Computed values

monoclinic V₃Co₇ (space group #12), under biaxial strain of +0.5% in the (100) plane
functional: MEAM (force field)
strain energy per atom: 0.460 meV per atom
mean in-plane normal stress in the tension-positive convention: 1.308 GPa

Au3Cu (space group Pm-3m)
functional: rMS-RPBEl
remark: doubtful
DOS near EF (about ±0.2 eV): 0.317 states/eV per atom

tetragonal Co₄PtPd₂Ni₃ (space group #99), under 15 GPa pressure
functional: GGA-PBEsol
DOS near EF (about ±0.2 eV): 1.250 states/eV per atom
spin polarisation in the vicinity of the Fermi level: -68.58 %
maximum spin magnetic moment on a single atom: 1.806 Bohr magnetons

NiAs-type MgTe (space group #194), [11̄00] axis strained by +1%, remaining dimensions unchanged
functional: r²SCAN
calculated lowest direct band-gap energy E_dir: 2.599 eV
measured: unstrained MgTe (F-43m): band gap 3.6 eV

BAl4P4As (space group I-4)
functional: r²SCAN
transverse acoustic velocity vT in polycrystalline form: 4.689 km/s
Debye temperature from elastic constants: 581.9 K

monoclinic C₆H₆N₂O₄S (space group #9)
functional: HSE06+D3
remark: doubtful
effective mass of electrons: 4.58 m_0

tetragonal CrPt₂In (space group #123), under biaxial strain of +2.4% in the (001) plane
functional: r²SCAN
remark: doubtful
strain energy per atom: 9.047 meV per atom

HfVAl2N2 (space group Amm2)
functional: r²SCAN
calculated E_gap: 0.00 eV